First-principles data

| Compound | Space group | Functional | Volume [Å³ per atom] | experimental value |
|---|---|---|---|---|
| MoCrYN4 | Pc, No. 7 | DFT (r2SCAN) | 11.1 | - |
| YbSiBr6 | P-1, No. 2 | r2SCAN+rVV10 | 35.6 | - |
| RuY2O5 | Pnma, No. 62 | DFT (r2SCAN) | 13.6 | - |
| MgSiP2 | P4_12_12, No. 92 | DFT (r2SCAN) | 21.6 | MgSiP2 (I-42d): volume 20.65 Å³/atom (diffraction) |
| RuCu2O5 | C2/c, No. 15 | DFT (r2SCAN) | 10.3 | - |
| CuNbSiSb | P4/nmm, No. 129 | r2SCAN+rVV10 | 16.5 | - |
| Ga2Ge3N4 | P1, No. 1 | DFT (r2SCAN) | 13.8 | - |
| Ni3Fe3Sb4 | Pm, No. 6 | r2SCAN+rVV10 | 16.4 | - |
| rock-salt YP | Fm-3m | r2SCAN+rVV10 | 22.8 | volume 22.69 Å³/atom (diffraction) |
| TeSeO | P21 | r2SCAN+rVV10 | 22.2 | - |
| Fe6Co2Al | P-3m1 | DFT (r2SCAN) | 11.6 | - |
| Sn5Co4 | P2/m, No. 10 | DFT (r2SCAN) | 24.1 | - |